Computed values

Formula & Symmetry & System & measured & Theory & Remark & Result \\
\hline
MgV₂(AsO₄)₂F₂ & P1, #1 & - & - & Boltzmann equation in r²SCAN+U & without scattering by spins & ratio of κph along the most conductive direction to that along the least conductive (300 K, Boltzmann equation, r²SCAN+U) 1.35; smallest principal value of the lattice thermal conductivity tensor at 300 K from the Boltzmann transport equation with r²SCAN+U 1.66 W m-1 K-1; average κ_lat (r2SCAN+U, 300 K) 2.02 W m-1 K-1 \\
NiAs-type PdSb & - & - & volume = 20.10 Å³/atom (diffraction) & DFT-r2SCAN & - & volume 20.6 Å^3/atom \\
Ba₂YInSe₅ & Cmc2₁, #36 & - & - & DFT-r2SCAN & - & lattice thermal conductivity κa at 300 K from r2SCAN BTE calculations 2.60 W m-1 K-1; κ_lat,b (300 K, BTE, r2SCAN) 0.84 W m-1 K-1; lattice thermal conductivity along the c axis at 300 K (BTE, r2SCAN) 1.13 W m-1 K-1; MFP below which phonons contribute 50% of κ_lat at 300 K (r²SCAN, BTE) 20.0 nm; κL (avg., isotopically pure, 300 K, r2SCAN-BTE) 1.54 W m-1 K-1; four-phonon scattering fraction for heat-carrying modes at 300 K from the Boltzmann transport equation with r2SCAN 7.5 % \\
Ba₂LaTaO₆ & C2/m, #12 & - & - & G₀W₀@r²SCAN (with r²SCAN's spin-orbit coupling added) & - & computed minimum direct band gap (G0W0+SOC) 5.67 eV; computed energy of the minimum direct gap above Eg in G₀W₀ with SO coupling 0.13 eV \\
HfBeBi & Cmcm, #63 & (010) face & - & r²SCAN+rVV10 & - & surface energy per unit area 0.24 J m⁻² \\
Mn₃WO₆ & R3̄, #148 & - & - & HSE06, on the structure from r²SCAN, of the electrons alone, at long wavelengths & - & real part of the refractive index 2.220; birefringence Δn 0.021 \\
Mg₃FeO₄ & C2/m, #12 & - & - & r²SCAN+U & - & density 4.19 g/cc; energy relative to the most stable decomposition products 13 meV/atom \\
Ra₂PrInSe₅ & Cmc2₁, #36 & - & - & DFT-HSE06 & - & average effective mass of the heavier carrier (HSE06) 0.84 m_0 \\
inverse spinel NiFe₂O₄ & Imma, #74 & - & NiFe2O4 (Fd-3m): thermal conductivity = 12.3 W/(m K) (polycrystal, 93.3% dense, 300 K, laser flash diffusivity); NiFe2O4 (inverse spinel, Fd-3m): thermal conductivity = 3.8 W/(m K) (298 K, approximate value) & DFT-HSE06 & without scattering by spins & κph(300 K) along a from HSE06 Boltzmann transport calculations 28.17 W m-1 K-1; κ_lat along the b axis at 300 K from the phonon Boltzmann equation in HSE06 27.68 W m-1 K-1; κL,c (300 K, BTE, HSE06) 26.49 W m-1 K-1; average lattice thermal conductivity without isotope scattering at 300 K from the Boltzmann transport equation using HSE06 27.68 W m-1 K-1; κL along the highest-κL direction (BTE, HSE06, 300 K) 28.17 W m-1 K-1 \\
InAlSe2 & I4/mcm & - & - & DFT-HSE06 & - & computed band gap Eg 0.00 eV \\
Zn5In2S8 & I-4m2 & - & - & Boltzmann equation in the hybrid HSE06 & - & off-diagonal share of the lattice thermal conductivity at 300 K in an HSE06 BTE calculation 1.79 %; lattice thermal conductivity anisotropy ratio κ_max/κ_min at 300 K (BTE, HSE06) 1.07; lattice thermal conductivity along the least conductive direction at 300 K (BTE, HSE06) 9.82 W m-1 K-1; HSE06-BTE average phonon linewidth normalized by frequency at 300 K 1.55 %; directionally averaged HSE06 κL at 300 K 10.1 W m-1 K-1 \\
FeSi-type PtAl & - & - & - & DFT-r2SCAN & - & transport spin polarization (negative if minority spins dominate) 0.00 %; lowest plasma frequency ωp along any direction 2.91 eV; highest Drude plasma frequency along any direction 2.91 eV; product of bulk resistivity and electron mean free path 37.0 10⁻¹⁶ Ω m²; resistivity × electron MFP, best axis 37.0 10⁻¹⁶ Ω m²; ρλ along the worst axis 37.0 10⁻¹⁶ Ω m² \\
Er₂FeGe₄ & Amm2, #38 & - & - & r²SCAN+rVV10 & - & formation energy -0.59 eV/atom \\
YInS3 & P21/m & - & - & G₀W₀@r²SCAN (with r²SCAN's spin-orbit coupling added) & - & computed minimum direct band gap (G0W0+SOC) 3.55 eV; computed energy of the minimum direct gap above Eg in G₀W₀ with SO coupling 0.04 eV \\
Y3ScO6 & Ia-3 & - & - & DFT-HSE06 & - & computed band gap Eg 5.37 eV \\
Ni₂Se & P4/nmm, #129 & - & - & DFT-r2SCAN & - & formation energy -0.01 eV/atom \\
La₃Au₃Bi₄ & I4̄3d, #220 & - & - & DFT-HSE06 & - & computed minimum direct band gap 0.77 eV; computed Eg^SOC 0.46 eV \\
Sr3Fe3TaSi2O14 & P321 & - & - & a learned potential, harmonic, on a structure that the potential relaxed and DFT didn't & - & lowest Γ-point optical phonon frequency from a machine-learned potential (negative if imaginary) 50 cm^-1; maximum phonon frequency at Γ from a machine-learned interatomic potential (no NAC) 994 cm^-1; lowest cell-doubling zone-boundary phonon frequency (MLIP, imaginary modes shown as negative) 47 cm^-1; frequency of the most unstable phonon mode with a machine-learned interatomic potential (negative, or 0 if all modes are stable) 0 cm^-1; highest phonon wavenumber calculated with a machine-learning force field 1028 cm^-1; ⟨ωph⟩ (ML potential) 390 cm^-1 \\
CaTbPt₆ & P4/mmm, #123 & - & - & DFT-r2SCAN & - & density 16.70 g/cc; energy relative to the most stable decomposition products 97 meV/atom; electronic density of states at the Fermi level N(EF) 0.89 per eV per atom \\
RhAuBi4 & P4/mmm & - & - & r²SCAN+rVV10 & - & G 23 GPa; Young's modulus 64 GPa \\
TmTaB₄ & Pbam, #55 & (010) face & - & DFT-r2SCAN & - & WF 4.55 eV \\
Sc2NiGa8 & P4/mmm & - & - & fully quasi-harmonic phonons in HSE06 (with r²SCAN's k-mesh correction) & - & average linear thermal expansion coefficient at 300 K (HSE06, full QHA) 18.6 ×10⁻⁶ K⁻¹ \\
Ca₃MgSe₄ & P4/mmm, #123 & - & - & r²SCAN+rVV10 & - & magnetic moment 0.00 μ_B/atom \\
monoclinic NiWO₄ & - & gap: HSE06, wavelength: 193, period: 100, width: 30, height: 150 & - & an index that was given by hand & with an index that was given by hand & polarization extinction ratio (PER) of the wire grid at 193 nm 37.2 dB; wire grid polarizer transmission (193 nm) 23 %; refractive index n of the film at 193 nm 2.56; film extinction coefficient at 193 nm 1.24 \\
K₂MnV₄O₁₂ & P2₁/c, #14 & - & - & r²SCAN+U & the magnetic order is undecided & magnetic moment 0.26 μ_B/atom \\
KAlTiO₄ & P31c, #159 & (101̄2) face & - & DFT-r2SCAN & may be polar & surface energy per unit area 1.26 J m⁻² \\
BaSm2PtO5 & P4/mbm & - & - & DFT-r2SCAN & - & density 8.94 g/cc; energy relative to the most stable decomposition products -32 meV/atom \\
arsenopyrite-type RhP2 & P21/c & - & - & DFT-r2SCAN & - & G 119 GPa; Young's modulus 293 GPa \\
Bi6NpO12 & R-3 & - & - & DFT-r2SCAN & - & incompressibility 58 GPa \\
BZT (Ba₃ZnTa₂O₉) & - & (101̄2) face & - & r²SCAN+rVV10 & - & surface energy per unit area 1.38 J m⁻² \\
InAlS₃ & P6₁, #169 & - & - & DFT-r2SCAN & - & G 19 GPa; Young's modulus 47 GPa \\
Zr₃Co₂In₃ & P6̄2m, #189 & (112̄1) face & - & DFT-r2SCAN & - & surface energy per unit area 1.60 J m⁻² \\